crystal & space group & case & theory & remark & result & measured \\
\hline
O'3-NaNiO$_2$ & - & - & DFT-r2SCAN & - & net moment 0.2 μB/atom & - \\
SbSBr & Pnma & on the r2SCAN+rVV10 structure & PBE0 & - & theoretical least direct gap 3.23 eV & band gap = 2.22 eV \\
CeNiC$_2$ (cerium nickel carbide) & Amm2 & - & r2SCAN+rVV10 & - & lattice constant a 3.846 Å; lattice constant b 4.496 Å; lattice constant c 6.029 Å & a = 3.874, b = 4.546, c = 6.159 Å (orthorhombic Amm2, 293 K, single crystal XRD, on the paper's own axes) \\
zinc-blende GaP & - & structure relaxed at the r²SCAN level & DFT-PBEsol & on the structure from r²SCAN & electronic permittivity 10.7 & electronic permittivity = 9 (cubic) \\
NaCl-type YS & - & - & BLYP & - & elastic constant C33 196 GPa; elastic constant C44 21.5 GPa; elastic constant C66 21.5 GPa & C44 = 30 GPa \\
olivine-type Cd$_2$GeO$_4$ & - & - & DFT-HSE06 & - & theoretical least direct gap 2.83 eV & - \\
AgTaO$_3$ (silver tantalum oxide) & R3c & structure relaxed at the r²SCAN level & G₀W₀@r2SCAN, plus r2SCAN's shift by spin-orbit coupling & - & theoretical least direct gap 3.64 eV & - \\
Cr$_2$O$_3$ (chromium oxide) & R$\bar{3}$c & - & B3LYP & of the electrons alone, at long wavelengths & refractive index 2.34; birefringence 0.0414 & refractive index = 2.5 (at 671 nm) \\
NaCeP$_2$Se$_6$ & P2$_1$/c & - & r2SCAN+D4 & - & spin moment of Ce 1.00 μB & - \\
α-Ca & - & - & vdW-DF-cx & - & lattice constant a 5.467 Å & a = 5.588 Å (α, 299 K) \\
CuV2S4 & Fd-3m & - & DFT-HSE06 & - & net moment 0.4 μB/atom & - \\
1T-TiSe2 & P-3m1 & - & DFT-HSE06 & without LO-TO splitting & top optical phonon 323 cm-1 & - \\
hcp Hf & P63/mmc & - & DFT-HSE06 & - & Debye temperature 274 K & Debye temperature = 252 K (low-temperature value) \\
zinc-blende GaAs & F$\bar{4}$3m & - & r2SCANh & - & theoretical least direct gap 1.49 eV & band gap = 1.42 eV (300 K, bulk) \\
W & Im$\bar{3}$m & - & revPBE+D3 & - & longitudinal speed of sound 5.31 km/s; transverse speed of sound 2.93 km/s; Debye temperature 389 K & longitudinal speed of sound = 5.22 km/s (ultrasonic), transverse speed of sound = 2.87 km/s (bcc), Debye temperature = 310 K (bcc, mean value) \\
calcite-type VBO3 & R-3c & - & PBE+D3 & - & energy of formation -2.3 eV/atom & - \\